crystal, space group, case, method, remark, result, expt.
PrIrSi, #129, -, r2SCAN, -, average DOS within approximately ±0.2 eV of the Fermi level 0.848 states/eV per atom; spin polarisation in the vicinity of the Fermi level 49.87 %; maximum site-projected spin moment 2.079 μ_B, -
Ag12CuIn3, #123, "[110] axis strained by +2.4%, remaining dimensions unchanged", PBEsol, doubtful, E_strain 4.801 meV/atom, -
Ta8BP3, #89, -, SCAN, doubtful: it includes the strain energy of another functional's geometry, heat of formation -0.6 eV atom⁻¹, -
CaPt2Au4, #139, -, HISS, -, calculated energy gap 0.0 eV, -
AgGaSO, #1, "P1 configuration, 60% heteroatomic pairs", r2SCAN, doubtful: a label or description may not fit the structure that was computed, atomic volume 17 Å^3/atom, -
C2H8CdN2O4Te2, #14, at 8 gigapascals, LDA, -, CBM effective mass 1.12 m_e, -
Co5PdPt2, R3m, -, EAM (force field), -, lowest zone-centre optic mode frequency (negative when imaginary) 40.25 cm^-1, -
Be2Zn5S4Se3, #160, -, r2SCAN, -, hole effective mass m_h* harmonically averaged over directions 0.519 m_e, -
SrZn5Bi4, #164, -, HSE06, -, calculated energy gap 0.0 eV, -
ilmenite-type NiTiO3, -, "[0001] axis strained by +2%, remaining dimensions unchanged", r2SCAN, -, magnetic moment per atom 0.4 μB/atom, "unstrained NiTiO3 (R-3): saturation moment per atom 0.446 μB (in a saturating field, 1.5 K, pulsed-field magnetisation)"
Co2AlSi2, P-3m1, -, PBEsol, -, C33 430.8 GPa; C44 85.78 GPa; ν_H 0.266; longitudinal acoustic velocity (polycrystalline average) 7.774 km/s; transverse sound velocity v_t of the polycrystalline aggregate 4.386 km/s; Debye temperature from elastic constants 633.9 K, -
CdO, #225, +2% biaxial strain parallel to (110), PBEsol, -, calculated energy gap 0.0 eV, unstrained CdO (Fm-3m): optical gap 2.5 eV
MgLi2SnS4, #121, -, PBEsol, -, CBM effective mass 0.32 m_e, -
RbK4LiAs2, #166, -, r2SCAN, -, calculated energy gap 1.0 eV, -
SrSnSe2, #8, -, WC, -, calculated energy gap 0.2 eV, -
InAlO3, #161, "-1.5% (0001) biaxial strain, out-of-plane dimension fixed", DD-r²SCANH, -, calculated E_g (direct) 5.594 eV, -
Hf2GeSiO8, #82, -, SevenNet-0 (machine-learned potential), -, bulk modulus K 226 GPa, -
CaNiCl6, R-3, -, HSE06, -, calculated energy gap 1.9 eV, -
Kr, Fm-3m, at 8 GPa, rVV10, -, CBM effective mass 0.33 m_e, "Kr (solid, Fm-3m) at ambient pressure: electron mass 0.5 m_e (from Wannier series of methyl iodide impurity, impurity absorption spectra)"
Ac2HfN2S2, #139, under uniaxial strain of -1.5% in the [001] direction, PBEsol, -, calculated energy gap 0.9 eV, -
HfAg3, P4/nmm, on the lattice of TiAg3, LDA, -, average DOS within approximately ±0.2 eV of the Fermi level 0.411 states/eV per atom, -
TlKS, #62, -, PBEsol, -, hole effective mass m_h* harmonically averaged over directions 2.326 m_e; G_VRH 6.81 GPa; Young's modulus (Voigt–Reuss–Hill average) 17.72 GPa; ν_H 0.302; longitudinal acoustic velocity (polycrystalline average) 2.137 km/s, -
In5GaAl2Sb8, Cm, +3% biaxial strain in the (001) plane, PBEsol, doubtful, E_strain 8.861 meV/atom, -
Ga7NP3As3, #160, -, MACE-MPA-0 (machine-learned potential), -, C44 32.07 GPa; ν_H 0.312; H_V (empirical estimate) 4.868 GPa; longitudinal acoustic velocity (polycrystalline average) 5.019 km/s; transverse sound velocity v_t of the polycrystalline aggregate 2.623 km/s; Debye temperature from elastic constants 317.9 K, -